DFT results

Crystal  Symmetry  Case  experimental value  Functional  Remark  Result
paraelectric LiNbO3  R-3c  -3% biaxial strain in the (0001) plane  unstrained LiNbO3 (R3c): smallest direct gap = 3.8 eV (single crystal, optical absorption)  DFT-PBEsol  -  calculated minimum direct energy gap 2.743 eV
InSe₄Ta₄Te₄  #216  -  -  MACE-MPA-0 (machine-learned potential)  -  average volume per atom 26.8 Å3/atom
In3GaSb2As2  Pmm2  -  -  PET-MAD-S 1.6 (machine-learned potential)  -  Hill-averaged shear modulus GH 25.31 GPa; modulus of elasticity (Hill average) 64.96 GPa; Voigt-Reuss-Hill Poisson ratio ν_VRH 0.283; Vickers hardness (empirical model) 3.822 GPa; vL (polycrystal) 3.876 km s⁻¹; transverse sound velocity vt of the polycrystalline aggregate 2.131 km s⁻¹
Sr2MoMnO6  P4/mmm  -  -  PET-OMat-S (machine-learned potential)  -  elastic stiffness constant C44 64.18 GPa; Voigt-Reuss-Hill Poisson ratio ν_VRH 0.264; vL (polycrystal) 6.411 km s⁻¹; transverse sound velocity vt of the polycrystalline aggregate 3.631 km s⁻¹; θD^el 511.7 K
ordered Sn₀.₅Si₀.₅O₂  #65  ε_biax = +1.2% in the (010) plane  -  RPBE  -  E(ε) − E(0) 5.693 meV atom⁻¹; mean in-plane normal stress in the tension-positive convention 7.004 GPa
ordered In₀.₅Al₀.₅Sb  #216  -  -  PET-OMat-S (machine-learned potential)  -  formation energy per atom -0.11 eV atom⁻¹
delafossite AgN₂Ta  -  -  -  MACE-MPA-0+D3(BJ) (machine-learned potential)  -  lowest optical phonon frequency at Γ (imaginary shown as negative) -73.53 1/cm
lutetium tantalate  #4  -  -  DFT-PBEsol  -  incompressibility 180 GPa
CsCl-type AgMg  -  -  C44 = 51.7 GPa (beta', single crystal, 77 K)  r²SCAN+rVV10  -  elastic stiffness constant C44 57.17 GPa; Voigt-Reuss-Hill Poisson ratio ν_VRH 0.302; vL (polycrystal) 4.391 km s⁻¹; transverse sound velocity vt of the polycrystalline aggregate 2.339 km s⁻¹; θD^el 298.2 K
In₆SSe₄Te  -  2D sheet, +3.2% in-plane uniaxial strain perpendicular to the shortest lattice vector, other dimensions fixed  -  HSE06@PBE  -  calculated minimum direct energy gap 1.935 eV
thallium fluoride  #225  -  -  revPBE  -  calculated minimum direct energy gap 2.560 eV
O₆Si₂Sn  #21  -  -  hybrid DFT (HSE06)  -  calculated electronic band gap 5.11 eV
CoLi₂Mn₃O₈  #166  +1% axial strain in the [11-20] direction  -  DFT-PBE  doubtful  mean density of states in a window of roughly ±0.4 eV centred on EF 0.269 states/eV per atom; spin polarisation near the Fermi level -93.88 %
ordered Ga₀.₅Al₀.₅P  #160  -  -  DFT-PBE  -  θD^el 472.5 K
AgO₄Pt₂Y  #71  in the AgPt₂BiO₄ lattice  -  DFT-PBEsol  -  average distance from each atom to its closest neighbor 2.073 angstrom; average distance from the Y site to its 8 nearest neighbors 2.425 angstrom
AlBGa₄P₆  #8  -  -  DFT-PBEsol  -  conduction-band effective mass 0.34 m_e
RuSe2  Pnnm  -  -  DFT (LDA)  without LO-TO splitting  maximum zone-center phonon frequency (no LO-TO splitting) 296 1/cm
o-hafnium oxide  #29  -  HfO2 (P21/c): volume = 11.53 Å³/atom (diffraction)  DFT-PBE  -  average volume per atom 11.3 Å3/atom
Ga₂InO₆Sc  #164  -  -  revTPSS  doubtful: it includes the strain energy of another functional's geometry  formation energy per atom -2.23 eV atom⁻¹
MoTa₃  #123  -2.25% biaxial (001) strain at constant perpendicular cell length  -  DFT (LDA)  -  average distance from each atom to its closest neighbor 2.746 angstrom; shortest Mo–X distance (X in the first shell) 2.746 angstrom; longest Mo–neighbour distance in the first coordination sphere 2.746 angstrom
MoO₆Te  #127  at 20 GPa  -  HSE06@PBE  -  calculated electronic band gap 2.36 eV
Ba₂O₃Pd  #71  ε_biax = -1.5% in the (001) plane  -  DFT (r2SCAN)  -  longest Pd–neighbour distance in the first coordination sphere 2.067 angstrom; strain along the (001) plane normal 0.924 %
CaH₄Mg  #123  -  -  PET-MAD-S 1.6 (machine-learned potential)  -  average volume per atom 10.7 Å3/atom
Mg4Zn3O7  R-3m  -  -  DFT (LDA)  -  directional harmonic mean hole mass ⟨1/mh*⟩⁻¹ 1.186 m_e